DFT results

Q: What does r2SCAN give for AgCaPd (Imma, orthorhombic)?
A: The volume is 20 A^3/atom.

Task: estimate the PET-OMat-S (machine-learned potential) result for Ga₂LaSi₂ (P3̄m1, trigonal).
Answer: volume 22 A^3/atom

Q: What does PBEsol give for CdPb₄S₃Se₂ (I4mm, tetragonal)?
A: The volume is 26 A^3/atom.

Q: What does PBEsol give for Ge₆PdPtSr₂ (Amm2, orthorhombic)?
A: The volume is 20 A^3/atom.

Task: estimate the r2SCAN result for 2H-YCuO2 (P63/mmc).
Answer: volume 15 A^3/atom

Task: estimate the r2SCAN result for HfNiSi₄ (C2/m, monoclinic).
Answer: volume 15 A^3/atom

Q: What does HSE06 give for ordered Sn₀.₅Si₀.₅P (I4̄2d, tetragonal)?
A: The volume is 21 A^3/atom.

Task: estimate the BEEF-vdW result for Ga3AlP3N (Pmm2).
Answer: volume 18 A^3/atom

Q: What does r2SCAN+D3(BJ) give for Cu₂Pt₃ (R3̄m, rhombohedral)?
A: The volume is 14 A^3/atom.

Task: estimate the r2SCAN result for Ti2FeIr2PdAl2 (P-4m2) (+2% biaxial strain in the (001) plane).
Answer: volume 14 A^3/atom

Q: What does r2SCAN give for CoCu₃Mg₂ (R3̄m, rhombohedral)?
A: The volume is 14 A^3/atom.

Q: What does HSE12s give for NSnZr₂ (P6₃/mmc, hexagonal)?
A: The volume is 17 A^3/atom.

Q: What does PBEsol give for AgPd₄Sr (F4̄3m, cubic)?
A: The volume is 18 A^3/atom.

As measured, B4Ta3 (Immm) has a volume of 10.30 Å³/atom (diffraction).
Task: estimate the HSE06 result for B₄Ta₃ (Immm, orthorhombic).
Answer: volume 10 A^3/atom

Q: What does PBEsol give for CdGeN₂ (cadmium germanium nitride) (I4̄2d, tetragonal)?
A: The volume is 13 A^3/atom.

Task: estimate the PET-OMAD-S (machine-learned potential) result for ordered In₀.₈Ga₀.₂As (Imm2, orthorhombic) (-3% uniaxial strain along [100]).
Answer: volume 27 A^3/atom

Task: estimate the PBE0 result for As₄Ga₃In₄P₃ (R3m, rhombohedral) (+3% uniaxial strain along [0001]).
Answer: volume 25 A^3/atom

Task: estimate the r2SCAN result for HfPdPtSc (F4̄3m, cubic).
Answer: volume 18 A^3/atom

Q: What does MACE-MPA-0 (machine-learned potential) give for Al₅Ni₄Ru (P4/mmm, tetragonal)?
A: The volume is 12 A^3/atom.

Task: estimate the r2SCAN result for ordered Sr₀.₈Ca₀.₂Te (I4/mmm, tetragonal).
Answer: volume 37 A^3/atom

Q: What does vdW-DF2 give for In3AlP3Sb (Pmm2) (+3% biaxial strain in the (100) plane)?
A: The volume is 31 A^3/atom.

Task: estimate the MACE-MPA-0 (machine-learned potential) result for Co₂P₂Zr (P3̄m1, trigonal).
Answer: volume 14 A^3/atom

When MgSiP2 (I-42d) at ambient pressure is measured, the volume is 20.65 Å³/atom (diffraction).
Task: estimate the PBEsol result for chalcopyrite magnesium silicon phosphide (I4̄2d, tetragonal) (at 1 GPa).
Answer: volume 20 A^3/atom

Q: What does HSE06 give for LuAlSn (P-6m2)?
A: The volume is 22 A^3/atom.